compound & symmetry & system & theory & remark & result & expt. \\
\hline
GaAl3N4 & P-4m2 & - & GW (G0W0 from PBE) & - & computed band gap 4.57 eV & Al0.75Ga0.25N (alloy, wurtzite, P63mc): band gap 5.25 eV (film, 300 K, deep-UV photoluminescence) \\
GeO$_{8}$Si$_{2}$Sn & Pm & uniaxial [001] strain of +0.8% & PBE0@PBE & - & computed band gap 5.01 eV & - \\
hcp Pt & P63/mmc & - & DFT-PBEsol & without LO-TO splitting & highest zone-center phonon frequency 185 cm-1 & - \\
Cl$_{9}$K$_{3}$Mo$_{2}$ & P6$_{3}$/mmc & (0001) in-plane biaxial strain of +1.2% & MACE-MPA-0+D3(BJ) (machine-learned potential) & - & volume 26.4 Å³/atom & unstrained Cl9K3Mo2 (P63/m): volume 25.91 Å³/atom (diffraction) \\